LiScAs₂O₇ (C2, no. 5), -2.4% uniaxial strain along [100] by PBEsol -> maximum first-shell bond length around lithium 2.166 Å, mean ε_trans 0.614 %
RbAgS (I4/mmm) by SevenNet-0+D3(BJ) (machine-learned potential) -> elastic constant C44 2.58 GPa, Poisson's ratio (Hill) 0.275, isotropic aggregate VP 2.323 km s⁻¹, shear sound speed (polycrystalline) 1.294 km s⁻¹, Debye temperature ΘD from the average sound velocity 130.8 K
Ga6N5P (Cm) by GFN1-xTB (tight binding) (remark: without LO-TO splitting) -> highest Γ-point phonon frequency 477 cm-1
SnSb (P6/mmm), at 3 GPa by LDA -> mean atomic volume 25.7 Å3/atom [experiment: SnSb (Fm-3m) at ambient pressure: volume 28.79 Å³/atom (diffraction)]
Ge2Sc2STe4 (Cm) by r2SCAN (remark: doubtful) -> CBM effective mass 0.83 m_0
Ba₂Bi intermetallic (I4/mmm, no. 139) by PBEsol -> near-Fermi-level density of states (DOS, window half-width ≈ 0.2 eV) 0.690 states/eV per atom
ordered Ga₀.₅Al₁.₅O₃ (R3, no. 146), +3% uniaxial strain along [0001] by PBEsol -> theoretical smallest direct gap 4.593 eV [experiment: Ga0.5Al1.5O3 (alloy, R-3c): band gap 7.88 eV (film, XPS energy-loss onset)]
scandium gold nitride (Sc₃AuN) (Pm3̄m, no. 221) by LDA -> formation enthalpy -1.36 eV/atom
InBSb₂ (Cm, no. 8) by PBE -> mean atomic volume 22.5 Å3/atom
HfMo₅CN₅ (P3m1, no. 156), -0.75% biaxial strain in the (0001) plane by PBE -> near-Fermi-level density of states (DOS, window half-width ≈ 0.4 eV) 0.410 states/eV per atom, strain energy 2.384 meV atom⁻¹, average in-plane stress (tensile positive) -4.786 GPa
Mn₃Fe₄Co intermetallic (C2/m, no. 12) by MEAM (force field) (remark: without LO-TO splitting) -> highest Γ-point phonon frequency 289 cm-1
ordered W₀.₅Mo₀.₅ (Cmmm, no. 65) by PET-OMAD-S (machine-learned potential) -> formation enthalpy 0.00 eV/atom